Computed values

CaCo4As2 (P42/mnm); MACE-MPA-0 (machine-learned potential); average volume per atom: 14 Å³ per atom
SnSi2Se6 (#15); DFT-r2SCAN; average volume per atom: 28 Å³ per atom
Al5InSbAs5 (#25); DFT-PBEsol; average volume per atom: 25 Å³ per atom
MoRu2 (P63/mmc); DFT (LDA); average volume per atom: 14 Å³ per atom
Ag2AlF5 (I4mm); r2SCAN+rVV10 (remark: doubtful: this method may have relaxed the cell to another structure than the given one); average volume per atom: 13 Å³ per atom
TaW4Mo (P-3m1); DFT-r2SCAN; average volume per atom: 16 Å³ per atom
thorium nitride chloride (ThNCl) (#129); PET-MAD-S 1.6 (machine-learned potential); average volume per atom: 20 Å³ per atom
NbSe2Cl2 (P-1); HSE06+D3; average volume per atom: 24 Å³ per atom; vs measured: volume 23.68 Å³/atom (diffraction)
Cd2Mg5ZnTe8 (Amm2); DFT-HSE06; average volume per atom: 33 Å³ per atom
BaRa3F8 (barium radium fluoride) (#221); HISS; average volume per atom: 21 Å³ per atom
Pt2La2PAsO2 (#99); DFT-PBEsol; average volume per atom: 18 Å³ per atom
intermetallic Pt4NiAg (#123); EAM (force field); average volume per atom: 14 Å³ per atom
Ca2MgS3 (Immm); DFT-HSE06; average volume per atom: 21 Å³ per atom
SrRbCl2Br (#127); DFT-PBEsol; average volume per atom: 34 Å³ per atom
Pb7SnS2Se4Te2 (#139); DFT-r2SCAN; average volume per atom: 30 Å³ per atom
yttrium disulfide (YS2) (#12); DFT-HSE06; average volume per atom: 23 Å³ per atom
intermetallic AgInSn (#216); DFT-r2SCAN; average volume per atom: 25 Å³ per atom
HgZnCdMgS4 (#82); DFT-HSE06; average volume per atom: 23 Å³ per atom
intermetallic NbW2Rh3Al6 (#65); DFT-HSE06; average volume per atom: 14 Å³ per atom
intermetallic Pd5Ni7 (#65); DFT-r2SCAN; average volume per atom: 13 Å³ per atom
intermetallic Ba2Sr2Pd2Au (#160); PET-OMAD-S (machine-learned potential); average volume per atom: 31 Å³ per atom
ordered Mg0.5Zn0.5O (#187); DFT-PBEsol; average volume per atom: 11 Å³ per atom
Ag2HPS4 (#1); DFT-r2SCAN; average volume per atom: 20 Å³ per atom
Ca5Mg (P4/mmm); DFT-r2SCAN; average volume per atom: 39 Å³ per atom
AgSnSb (silver tin antimonide) (#216); SevenNet-0 (machine-learned potential); average volume per atom: 27 Å³ per atom
Pt7AlGe2 (I4/mmm); DFT-r2SCAN; average volume per atom: 16 Å³ per atom
Pu4BiSb3 (plutonium bismuth antimonide) (#221); DFT (LDA); average volume per atom: 29 Å³ per atom
Ca3Ag2Ge4 (calcium silver germanide) (#12); MACE-MPA-0 (machine-learned potential); average volume per atom: 23 Å³ per atom
Y2Se3S (P1); r2SCAN+D3(BJ)-ATM; average volume per atom: 25 Å³ per atom
intermetallic Zr4Ti4CuAg3 (#107); EAM (force field) (remark: doubtful: it relaxed to a cell whose proportions differ from the given one's by over 8%); average volume per atom: 19 Å³ per atom
Pt2Ti2S6TeSe (#1); MACE-MPA-0+D3(BJ) (machine-learned potential); average volume per atom: 20 Å³ per atom
ZnCd2SeTe2 (#36); r2SCAN+D3(BJ)-ATM; average volume per atom: 30 Å³ per atom